According to LDA, the lead hafnium niobium oxide Pb3HfNb2O9 [Cmmm, No. 65] (+1% isotropic strain within the (100) plane) has a lattice constant a of 5.656 Å, a lattice constant b of 17.23 Å, a lattice constant c of 4.072 Å, a density of 9.459 g/cm³, a mean distance to the nearest neighbour of 2.171 Å and a shortest distance from O to its first shell of neighbours of 1.983 Å.

According to r²SCAN, CuO6Si2Sn [C2/c, No. 15] has a volume of 12.8 Å³/atom.

According to PET-OMat-S+D3(BJ) (machine-learned potential), cubic strontium fluoride (-1.5% isotropic strain within the (001) plane) has an energy relative to the unstrained cell of 3.079 meV/atom and a mean in-plane stress, positive in tension of -2.040 GPa.

At the GGA-PBEsol level, antifluorite lithium telluride [Fm-3m, No. 225] (at 6 gigapascals) shows a lattice constant a of 6.112 Å, a density of 4.115 g/cm³, a mean distance to the nearest neighbour of 2.647 Å, a shortest distance from Li to its first shell of neighbours of 2.647 Å, a longest distance from Li to its first shell of neighbours of 2.647 Å and a change in volume of -14.79 %. In the lab, Li2Te (fluorite, Fm-3m) at ambient pressure shows a = 6.5 Å (X-ray diffraction) and a density of 3.39 g/cm³ (X-ray).

At the LDA level, WTiS3Se [P3m1] (remark: doubtful: it includes the strain energy of another functional's geometry) shows a formation energy of -1.05 eV/atom.

According to GGA-PBEsol, ordered Cd0.5Hg0.5S0.5Te0.5 [P3m1, No. 156] (-0.8% isotropic strain within the (0001) plane) has a lattice constant a of 4.338 Å, a lattice constant c of 7.219 Å, a density of 6.672 g/cm³, a mean distance to the nearest neighbour of 2.599 Å, a shortest distance from Cd to its first shell of neighbours of 2.513 Å and a longest distance from Cd to its first shell of neighbours of 2.756 Å.

At the GGA-PBE level, Cu2O [Pn-3m] shows a volume of 13.5 Å³/atom. Measurements on it find a volume of 12.96 Å³/atom (diffraction).

At the LDA level, In2AlNP2 [P3m1] (at 4.5 GPa) shows a density of states within about 0.2 eV of the Fermi level of 0.092 states/eV per atom.